DFT results

1. triclinic potassium titanium lead oxide (K<sub>8</sub>TiPbO<sub>8</sub>) (space group P1): HSE06 calculated band gap 3.42 eV
2. SrNbO3 (space group R-3m): MACE-MPA-0 (machine-learned potential) volume 13.6 Å³/atom [lab value: SrNbO3 (Pnma): volume 13.07 Å³/atom (diffraction)]
3. SnSiGe2 (space group I-42d), Sb substituting for Ge, 1 in 16: PBE (remark: doubtful) substitution energy 0.57 eV
4. CaC2-type BaO<sub>2</sub>(001) surface, 3.5 Å slab: MS2 (remark: doubtful: it includes the strain energy of another functional's geometry) surface energy 0.34 J/m2
5. monoclinic Ga<sub>2</sub>AlN<sub>2</sub>P (space group Cm): PBE mean distance from P to its 4 nearest neighbours 2.271 Å
6. monoclinic TaTi<sub>3</sub>Ge<sub>2</sub>Si<sub>6</sub> (space group C2): PBE density 5.991 g/cm³, mean distance to the nearest neighbour 2.568 Å, lattice constant a 8.664 Å, lattice constant b 8.384 Å, lattice constant c 4.872 Å, β of the conventional cell 90.04 °
7. Ta, (110) film, approx. thickness 14 Å, Au instead of the outermost Ta: PBE density of states within about 0.2 eV of the Fermi level 1.021 states/eV per atom
8. ferroelectric LiNbO<sub>3</sub>: PBEsol (remark: doubtful: it includes the strain energy of another functional's geometry) formation energy -2.64 eV/atom [lab value: formation enthalpy -1342 kJ/mol, or -2.782 eV/atom (rhombohedral, powder, 298 K, oxide melt solution calorimetry with thermochemical cycle)]
9. diamond cubic Si (space group Fd-3m), (001) surface, 13.7 Å film, hydrogen-capped: PBE ionization potential 4.94 eV
10. orthorhombic GeSi<sub>7</sub> (space group Pmm2): PBEsol calculated band gap 0.40 eV
11. trigonal HfSSe (space group P3m1), sheet, 2 monolayers: LDA electron affinity 5.32 eV
12. tetragonal TiRu<sub>2</sub> intermetallic (space group I4<sub>1</sub>/amd), (001) surface, 17.6 Å slab: PBE density of states within about 0.2 eV of the Fermi level 1.228 states/eV per atom
13. tetragonal HfTiV<sub>2</sub>Zn<sub>12</sub> intermetallic (space group I4/mmm): r²SCAN volume 14.4 Å³/atom
14. Janus SnSSe (space group P3m1), sheet, 3 layers: PBE+D3(BJ) calculated band gap 0.64 eV [lab value: SnSSe (alloy, P-3m1): band gap 1.59 eV (nanostructure, diffuse reflectance)]
15. hexagonal CdTe(10-10) surface, 7.9 Å slab: HSE06@PBE calculated band gap 2.11 eV [lab value: CdTe (P63mc): band gap 1.47 eV (film, UV-Vis absorption)]
16. monoclinic Sc<sub>4</sub>O<sub>3</sub>Se<sub>2</sub>S (space group C2): SevenNet-l3i5 (machine-learned potential) transverse speed of sound in a polycrystal 2.600 km/s, elastic Debye temperature 339.2 K